{"compound": "Y6RuZn5", "space_group": "Cmmm", "method": "DFT (r2SCAN)", "volume [Å³/atom]": 22.0}
{"compound": "Ca5Al2P6", "space_group": "Pbam", "method": "DFT (r2SCAN)", "volume [Å³/atom]": 22.0}
{"compound": "MnZr3S6", "space_group": "Cmc21", "method": "DFT (r2SCAN)", "volume [Å³/atom]": 19.6}
{"compound": "Na3VSi4O11·H2O", "space_group": "P-1", "method": "r2SCAN+U", "volume [Å³/atom]": 11.8, "experiment": "volume 11.95 Å³/atom (diffraction)"}
{"compound": "La10GaSi5", "space_group": "C2", "method": "DFT (r2SCAN)", "volume [Å³/atom]": 28.7}
{"compound": "Rb3Ca2NpO6", "space_group": "C2/m", "method": "DFT (r2SCAN)", "volume [Å³/atom]": 17.1}
{"compound": "Ca3YZn4", "space_group": "P4/mmm", "method": "DFT (r2SCAN)", "volume [Å³/atom]": 23.9}
{"compound": "Sc13Mg3", "space_group": "Amm2", "method": "DFT (r2SCAN)", "volume [Å³/atom]": 24.6}